Q: What does r²SCAN+rVV10 give for RhSe (space group Cmcm)?
A: The mean interband ε″ (800–2500 nm) is 19.

Q: What does HSE06 give for GaZrBr₇ (space group Pc)?
A: The calculated band-gap energy is 4.06 eV.

Q: What does r²SCAN+rVV10 shifted to the HSE06 gap give for Cs4AuBr3 (space group Cmmm)?
A: The static index of refraction (electronic only) is 1.75, the ε∞ is 3.07, the RI at 589 nm is 1.81, the zero-frequency electronic birefringence Δn(0) is 0.002, the Δn(589 nm) is 0.005 and the Abbe coefficient is 18.

Q: What does r2SCAN give for DyRh₃C (space group Pm-3m)?
A: The enthalpy of formation is -0.58 eV atom⁻¹.

Task: estimate the r²SCAN+U result for MgFeP₂O₇ (space group P-1).
Answer: 11 component of the elastic stiffness tensor in Voigt notation 226 GPa, 12 component of the elastic stiffness tensor in Voigt notation 61.5 GPa, 13 component of the elastic stiffness tensor in Voigt notation 42.7 GPa, 22 component of the elastic stiffness tensor in Voigt notation 129 GPa, 23 component of the elastic stiffness tensor in Voigt notation 14.9 GPa and 33 component of the elastic stiffness tensor in Voigt notation 126 GPa

Q: What does r2SCAN give for La3Cu2Au4 (space group C2/m)?
A: The unscreened intraband plasma energy is 4.62 eV, the minimum Drude plasma frequency over polarization directions is 3.91 eV, the ħω of the lowest plasmon is 11.48 eV, the −ε1/ε2 at 633 nm is 1.3, the percentage of solar radiation absorbed by an opaque slab is 35 % and the luminous transmittance T_lum for a 10 nm thin film is 49 %.

Task: estimate the r2SCAN result for TiW₂B₂ (space group P4/mbm).
Answer: CIELAB lightness L* 80, a* value -2, CIELAB b* (+ yellow, − blue) 4 and C* 5

Q: What does r²SCAN+rVV10 give for AsS (space group P212121)?
A: The mean atomic volume is 27.7 Å^3/atom.
In the lab, AsS (P21/c) shows a volume of 24.95 Å³/atom (293 K, diffraction).

Q: What does r2SCAN give for FeNi₂Pt (space group P4/mmm)?
A: The interband ε2 at 0.5 eV is 29, the interband ε2 at 0.75 eV is 47, the interband ε2 at 1 eV is 36, the interband ε2 at 1.25 eV is 41, the interband ε2 at 1.5 eV is 42 and the interband ε2 at 2 eV is 33.

Q: What does r2SCAN give for AuGeP₂ (space group I-42d)?
A: The electric field gradient Vzz at Ge is -0.34 ×10²¹ V/m², the η of the EFG at Ge is 0.00, the magnitude of CQ(Ge) is 1.59 MHz, the highest Ge NQR frequency is 0.265 MHz, the electric field gradient Vzz at P is 3.42 ×10²¹ V/m² and the η of the EFG at P is 0.94.

Q: What does r²SCAN+U give for Bi3CoO7 (space group Ama2)?
A: The enthalpy of formation is -1.17 eV atom⁻¹.

Q: What does r²SCAN+rVV10 give for BiCu₂Te₃ (space group Cc)?
A: The ħω_p is 2.58 eV, the Fermi velocity vF (rms) is 3.46 ×10⁵ m/s, the figure of merit ρ0λ is 28.3 ×10⁻¹⁶ Ω m², the lowest Drude plasma frequency is 2.42 eV, the highest plasma frequency ωp in any direction is 2.69 eV and the ρ × λ (best axis) is 26.3 ×10⁻¹⁶ Ω m².

Q: What does r2SCAN give for Fe₂Co₃ (space group R-3m)?
A: The interband ε2 at 0.5 eV is 26, the interband ε2 at 0.75 eV is 26, the interband ε2 at 1 eV is 20, the interband ε2 at 1.25 eV is 14, the interband ε2 at 1.5 eV is 13 and the interband ε2 at 2 eV is 14.

Task: estimate the r²SCAN+rVV10 result for VTe₂ (space group C2/m).
Answer: avg. Bader charge (V) 1.14 e and avg. Bader charge (Te) -0.57 e

Q: What does r2SCAN give for TaNbInC (space group P-3m1)?
A: The ρλ along the worst axis is 25.1 ×10⁻¹⁶ Ω m².

Q: What does r2SCAN give for Ti2Co2Au (space group P4/mbm)?
A: The minimum titanium–cobalt bond distance d_min is 2.46 Å and the minimum cobalt–gold bond distance d_min is 2.68 Å.